Computed values

As measured, V5O9 (P-1) has a volume of 9.99 Å³/atom (diffraction). Within DFT (r2SCAN), Magnéli phase V5O9 (P-1, #2) is found to have a volume of 10.0 Å³ per atom.

Within DFT (r2SCAN), Ti4N5 (I4/m) is found to have a volume of 10.2 Å³ per atom.

NaAgRe2O8 (C2/m, #12) was studied in r2SCAN+rVV10, where its volume equals 14.8 Å³ per atom.

Within DFT (r2SCAN), Cu2ScO4 (I41/a, #88) is found to have a volume of 9.9 Å³ per atom.

Within DFT (r2SCAN), a configurationally random alloy of Zn0.123Mg0.877O (Fm-3m, #225) is found to have a volume of 9.3 Å³ per atom.

Within DFT (r2SCAN), a configurationally random alloy of LaSc0.375Lu0.625O3 (Pnma, #62) is found to have a volume of 14.2 Å³ per atom.

Within DFT (r2SCAN), a configurationally random alloy of Y0.5La0.5PtAl (Pnma, #62) is found to have a volume of 20.7 Å³ per atom.

calcium hexaaluminate (P63/mmc, #194) was studied in DFT (r2SCAN), where its volume equals 9.1 Å³ per atom.

A configurationally random alloy of SrAl3.6Ga0.4O7 (C2/c, #15) was studied in DFT (r2SCAN), where its volume equals 13.2 Å³ per atom.

A configurationally random alloy of Ga0.108In0.892P (F-43m, #216) was studied in r2SCAN+rVV10, where its volume equals 24.9 Å³ per atom.

Ba2LaCo2TaO8 (P4/mmm, #123) was studied in DFT (r2SCAN), where its volume equals 13.6 Å³ per atom.

Within r2SCAN+rVV10, a configurationally random alloy of Ir0.25Bi1.75Te3 (R-3m, #166) is found to have a volume of 33.8 Å³ per atom.

When SnS (Pnma) is measured, the volume is 24.31 Å³/atom (diffraction). Within r2SCAN+rVV10, β-tin monosulfide is found to have a volume of 23.9 Å³ per atom.

Within r2SCAN+rVV10, a configurationally random alloy of CdTe0.625S0.375 (P63mc, #186) is found to have a volume of 30.7 Å³ per atom.

Within DFT (r2SCAN), a configurationally random alloy of V2.5Mo2.5Si3 (I4/mcm, #140) is found to have a volume of 13.5 Å³ per atom.

Mn2FeMoO6 (P1, #1) was studied in r2SCAN+U, where its volume equals 11.0 Å³ per atom.

NaGeP (R3m, #160) was studied in r2SCAN+rVV10, where its volume equals 21.4 Å³ per atom.

Ba6Rh2P (C2/m, #12) was studied in r2SCAN+rVV10, where its volume equals 36.1 Å³ per atom.

Measurements on BaCoF4 (Cmc21) find a volume of 15.02 Å³/atom (diffraction). BaCoF4 (Cc, #9) was studied in r2SCAN+U, where its volume equals 14.9 Å³ per atom.

Within DFT (r2SCAN), Zr4GaN2 (Cmcm, #63) is found to have a volume of 15.7 Å³ per atom.

MgHf5N6 (C2/m, #12) was studied in DFT (r2SCAN), where its volume equals 11.4 Å³ per atom.

Within DFT (r2SCAN), ScTi3N4 (Cmmm, #65) is found to have a volume of 9.9 Å³ per atom.

When SrTiO3 (Pm-3m) is measured, the volume is 11.85 Å³/atom (diffraction). STO (P4mm, #99) was studied in DFT (r2SCAN), where its volume equals 11.9 Å³ per atom.

Within DFT (r2SCAN), a configurationally random alloy of Gd0.5In1.5O3 (Ia-3, #206) is found to have a volume of 13.8 Å³ per atom.